* In2Si [I4/mcm]: DFT (PBEsol) cell volume per atom 22.2 Å³ per atom
* BeCdSeTe [Pmm2], (100) biaxial strain, ε = +0.5%: HISS cell volume per atom 25.2 Å³ per atom
* GaAs$_2$ [Pa$\bar{3}$]: PET-OMAD-S (machine-learned potential) cell volume per atom 20.1 Å³ per atom
* Mg$_6$CuAg [I4/mmm]: HSE06 hybrid DFT cell volume per atom 19.9 Å³ per atom
* TaPt [P4/nmm]: MS-B86bl cell volume per atom 16.5 Å³ per atom
* Zn$_2$STe [P3m1]: r2SCAN meta-GGA cell volume per atom 23.9 Å³ per atom
* bulk Janus 3R-MoSSe: PET-OMat-S+D3(BJ) (machine-learned potential) cell volume per atom 18.5 Å³ per atom
* Au3SnSb2 [I4/mmm]: DFT (PBEsol) cell volume per atom 22.6 Å³ per atom
* TaW4N5 [Amm2]: OFR2 cell volume per atom 10.3 Å³ per atom
* half-Heusler LiInGe [F-43m]: optB88-vdW cell volume per atom 22.1 Å³ per atom
* CaLaNi$_2$Si$_4$ [Amm2], (100) biaxial strain, ε = +2%: SevenNet-l3i5 (machine-learned potential) cell volume per atom 17.9 Å³ per atom
* MnCuGa [P63/mmc]: r2SCAN meta-GGA cell volume per atom 13.6 Å³ per atom
* GaAl3N2As2 [Cm]: DFT (PBEsol) cell volume per atom 15.6 Å³ per atom
* MnTe [Cmc2$_1$]: DFT (PBEsol) cell volume per atom 29.0 Å³ per atom [observed: MnTe (P63/mmc): volume 25.20 Å³/atom (diffraction)]
* AuSn [P21/m]: PET-OMat-S (machine-learned potential) cell volume per atom 22.7 Å³ per atom [observed: AuSn (P63/mmc): volume 22.35 Å³/atom (diffraction)]
* Hf$_2$ZrVN$_4$ [P4mm]: PET-OMat-S (machine-learned potential) (remark: not the ground state) cell volume per atom 11.3 Å³ per atom